According to DFT-PBEsol, monoclinic Sn2Si3Ge5 (C2) (-2% strain applied along the [100] axis) has a calculated minimum direct energy gap of 0.587 eV.
At the HSE06@PBE level, monoclinic Pb2Sn4SSe5 (Cm) (-1% strain applied along the [001] axis) (remark: doubtful: the step to a band edge, which was taken from another method's bands, may not hold here) shows a calculated minimum direct energy gap of 0.271 eV.
According to DFT (LDA), a 2D sheet of WSSe has a calculated minimum direct energy gap of 1.915 eV.
Experiment gives unstrained BaTiO3 (tetragonal, P4mm) a smallest direct gap of 3.05 eV (single crystal, 298 K, from k^2 extrapolation, optical absorption edge). At the HSEsol level, tetragonal BaTiO3 (P4mm) (+1.2% strain applied along the [110] axis) shows a calculated minimum direct energy gap of 3.495 eV.
At the DFT-PBE level, tetragonal Sr2HfSnO6 (I4/m) (under biaxial strain of -3% in the (001) plane) shows a calculated minimum direct energy gap of 4.626 eV.
Experiment gives unstrained Al2S3 (α, P61) a band gap of 4.1 eV (300 K). According to DFT-PBE, Al2S3 (R-3c) (+3% biaxial strain in the (0001) plane, other dimensions held) has a calculated minimum direct energy gap of 2.428 eV.
Experiment gives unstrained CdS (sphalerite, F-43m) a band gap of 2.42 eV (298 K). According to DFT-PBE, hexagonal CdS (P6_3mc) ([11-20]–[1-100] shear strain: +3.6%) has a calculated minimum direct energy gap of 0.991 eV.
According to HSE03, rhombohedral Pb2ZrTiO6 (R3m) (under biaxial strain of +1% in the (0001) plane) has a calculated minimum direct energy gap of 3.998 eV.
At the DFT-PBE level, a 2D sheet of MoSSe (+2% equibiaxial in-plane strain) shows a calculated minimum direct energy gap of 1.378 eV.
According to mBJ, GeMoN2F4 (Amm2) has a calculated minimum direct energy gap of 3.441 eV.
According to HSE06@PBE, anti-K2NiF4-type Ca4P2O (+2.25% biaxial strain parallel to (110), zero out-of-plane strain) has a calculated minimum direct energy gap of 2.478 eV.
According to DFT (r2SCAN), rhombohedral In5Al2P2As5 (R3m) has a calculated minimum direct energy gap of 0.694 eV.
When unstrained MgO (rock salt, Fm-3m) is measured, the band gap is 7.7 eV. According to PBE+D3(BJ), rock-salt MgO (-1.6% strain applied along the [111] axis) has a calculated minimum direct energy gap of 5.135 eV.
According to HSE06@PBE, monoclinic Cd4S2SeTe (Cm) (+3% strain applied along the [010] axis) has a calculated minimum direct energy gap of 1.360 eV.
According to PBE+D2, hexagonal MoSi2 (ε = +2.4% along [1-100], all other strain components zero) (remark: doubtful: the gap is so narrow that the bands may be crossed or inverted) has a calculated minimum direct energy gap of 0.422 eV.
Measurements on LiNbO3 (R3c) find a smallest direct gap of 4.3 eV (single crystal, 298 K, direct transition). According to HSE06@PBE, rhombohedral LiNbO3 (R3c) has a calculated minimum direct energy gap of 5.499 eV.
When GeO2 (rutile, P42/mnm) is measured, the band gap is 4.68 eV (10 K, optical absorption). According to GLLB-SC, ideal beta-cristobalite GeO2 has a calculated minimum direct energy gap of 5.834 eV.
Experiment gives BN (hexagonal (layered), P63/mmc) a smallest direct gap of 6.42 eV (film, 300 K, photocurrent excitation spectroscopy). At the GFN1-xTB (tight binding) level, orthorhombic BN (Fmm2) shows a calculated minimum direct energy gap of 3.854 eV.
According to HSEsol, vacancy-ordered double perovskite Cs2SnI6 has a calculated minimum direct energy gap of 0.627 eV.
Experiment gives unstrained ZnO (zinc blende, F-43m) a band gap of 3.27 eV. At the hybrid DFT (HSE06) level, ZnO (F-43m) (+3% biaxial strain in the (111) plane) shows a calculated minimum direct energy gap of 2.063 eV.
At the GW (G0W0 from PBEsol) level, SrZrO2S (P4/mmm) shows a calculated minimum direct energy gap of 3.692 eV.
At the HSE06@PBE level, monoclinic GeSnO2 (P2_1/m) shows a calculated minimum direct energy gap of 2.638 eV.
Experiment gives Si3N4 (Fd-3m) a band gap of 4.85 eV (powder, soft X-ray emission and absorption). At the HSE06@PBE level, willemite-II Si3N4 (I-43d) shows a calculated minimum direct energy gap of 5.736 eV.
According to r²SCANh, orthorhombic GeSi2 (Imm2) (under an applied pressure of 0.5 GPa) has a calculated minimum direct energy gap of 1.746 eV.